Simulation summary

Q: What does DFT (PBEsol) give for TaCuCo4 (space group F-43m, No. 216)?
A: The density of states within about 0.2 eV of the Fermi energy is 1.331 states/eV per atom, the spin polarization P close to the Fermi level is -53.40 %, the G_Hill is 103.3 GPa, the Young's modulus (Voigt–Reuss–Hill average) is 271.4 GPa, the C11 is 367.5 GPa and the C12 is 181.2 GPa.

Task: estimate the rSCAN result for BaPd2P2 (space group I4/mmm, No. 139).
Answer: density of states within about 0.2 eV of the Fermi energy 0.635 states/eV per atom

Task: estimate the PET-OMAD-S (machine-learned potential) result for Ca2Pt3Ag (space group R-3m).
Answer: formation energy per atom -0.75 eV atom⁻¹

Q: What does PET-OMat-S (machine-learned potential) give for MgPb5SSe5 (space group P2/m) (+3% biaxial strain in the (001) plane)?
A: The volume is 28.8 Å³ per atom.

Task: estimate the HSE06 hybrid DFT result for Ga3Al3P2Sb4 (space group P3m1, No. 156) (using the Ga3Al3As2Sb4 cell parameters).
Answer: calculated bandgap 0.00 eV

Q: What does DFT (PBEsol) give for Zr3HfCN3 (space group Amm2, No. 38)?
A: The formation energy per atom is -1.71 eV atom⁻¹.

Task: estimate the GFN1-xTB (tight binding) result for Al6P5As (space group P3m1, No. 156).
Answer: lowest Γ-point phonon frequency excluding acoustic modes (imaginary reported as negative) 47.29 cm^-1

Q: What does PBEsol+DMFT give for MnW2Co3Pt3Ni3 (space group P-1, No. 2)?
A: The largest screened d-shell local moment in the paramagnetic phase is 3.813 μB and the maximum instantaneous local moment of a d shell is 3.922 μB.

Q: What does HSE06 hybrid DFT give for Pd2PtSn (space group P4/mmm, No. 123) (-1.5% (001) biaxial strain)?
A: The volume is 15.8 Å³ per atom.

Q: What does HSE06 hybrid DFT give for Na6OTe2 (space group P-3m1)?
A: The calculated bandgap is 2.23 eV.

Measurements on BaIn2P2 (P21/m) find a volume of 26.92 Å³/atom (90 K, diffraction).
Q: What does DFT (PBEsol) give for BaIn2P2 (space group R-3m, No. 166)?
A: The volume is 27.3 Å³ per atom.

Task: estimate the r2SCAN0 result for In2Ga2S3Se (space group R3m, No. 160) (+1% (0001) biaxial strain).
Answer: calculated bandgap 2.37 eV

Task: estimate the DFT (PBEsol) result for B7NP6 (space group I-4m2, No. 119).
Answer: calculated bandgap 0.41 eV

Task: estimate the SevenNet-l3i5 (machine-learned potential) result for LiZn2GaS4 (space group I-42m, No. 121).
Answer: lowest Γ-point phonon frequency excluding acoustic modes (imaginary reported as negative) 95.40 cm^-1

Task: estimate the SevenNet-0 (machine-learned potential) result for Ta5Ni2 (space group I4/mmm, No. 139).
Answer: C44 36.03 GPa, Poisson's ratio from the Hill-averaged bulk and shear moduli 0.424, longitudinal sound speed in the polycrystalline material 4.213 km/s, polycrystalline shear wave velocity 1.526 km/s and Debye characteristic temperature from elastic data 204.2 K

Task: estimate the PET-OMAD-S (machine-learned potential) result for Sc4AsTe3 (space group Cmmm, No. 65) (remark: without LO-TO splitting).
Answer: highest phonon wavenumber at q = 0 (without LO–TO splitting) 251 cm^-1

Task: estimate the PET-OMat-S (machine-learned potential) result for NaKSe (space group P4/nmm, No. 129).
Answer: lowest Γ-point phonon frequency excluding acoustic modes (imaginary reported as negative) -73.01 cm^-1

Q: What does MS2 give for MoRuAl (space group I4mm, No. 107)?
A: The volume is 14.1 Å³ per atom.

Q: What does DFT (PBEsol) give for Sc7InO12 (space group Pm) (remark: doubtful)?
A: The hole conductivity effective mass (directional harmonic mean) is 1.059 mₑ.

Task: estimate the PET-MAD-S 1.6 (machine-learned potential) result for zinc tin nitride (ZnSnN2) (space group R3m, No. 160).
Answer: volume 13.6 Å³ per atom

Q: What does rSCAN give for Ru2Ag (space group P-6m2) (remark: doubtful: it includes the strain energy of another functional's geometry)?
A: The formation energy per atom is 0.31 eV atom⁻¹.

Q: What does DFT (PBEsol) give for Cu2CdGeSe3Te (space group Cm, No. 8)?
A: The bulk modulus B is 62 GPa.

Q: What does DFT (PBEsol) give for PdAuIn2 (space group P4/mmm) (at 15 GPa) (remark: without LO-TO splitting)?
A: The highest phonon wavenumber at q = 0 (without LO–TO splitting) is 185 cm^-1.

Q: What does DFT-LDA give for CuInSe2 (space group Pm) (at 0.5 GPa)?
A: The lowest Γ-point phonon frequency excluding acoustic modes (imaginary reported as negative) is 35.63 cm^-1.